Calculated properties

According to DFT-LDA, RbCo2Se2 in I4/mmm has a density of states within about 0.4 eV of the Fermi level of 0.908 states/eV per atom, a spin polarisation near the Fermi level of 21.94 % and a largest spin moment on one atom of 0.769 μB. In experiments on it, the ordered moment is 0.59 μB (single crystal, for Co, SQUID-VSM magnetisation). According to MACE-MPA-0 (machine-learned potential), a (100)-oriented YPd5Al2 surface in I4/mmm (t_film = 6.1 Å) has a surface energy of 1.4 J/m². According to GGA-PBEsol, Au3Cu2 in Fmmm has a calculated band gap of 0.0 eV. According to PET-OMAD-S+D3(BJ) (machine-learned potential), BaBiAgSSe2 in Cmcm has a volume of 25 Å³ per atom. According to r²SCAN, Cd substituting for Mg in MgGd3O in R-3m (1 in 6) has a substitution energy of -0.6 eV. At the r²SCAN level, Ca3NSb in P63/mmc shows a lattice constant a of 6.853 Å and a lattice constant c of 5.965 Å. At the DFT-LDA level, the (110) surface of antifluorite Rb2O in Fm-3m (19.0 Å film) shows an electron affinity of 0.6 eV. According to r2SCAN-L, a neutral missing La atom (next to 8 La and 4 Mg) in MgLa2Y in P4mm (32-atom supercell) has a density of states within about 0.4 eV of the Fermi level of 1.289 states/eV per atom. According to EV93, Y2VAsO8 in I-4m2 has an electron effective mass of 2.25 electron masses. According to HSE03, CaV3Sb4 in Fmmm has a density of states within about 0.4 eV of the Fermi level of 0.616 states/eV per atom. According to r²SCAN, neutral interstitial O in NiSO4 in Cmcm (48-atom supercell) (remark: not the ground state) has a net spin moment of the cell of 16 μB and a largest spin moment on one atom of 1.728 μB. According to HSE, a (100)-oriented TaIr surface in Pmma (t_film = 20.6 Å) (remark: doubtful: it includes the strain energy of another functional's geometry) has a surface energy of 2.4 J/m².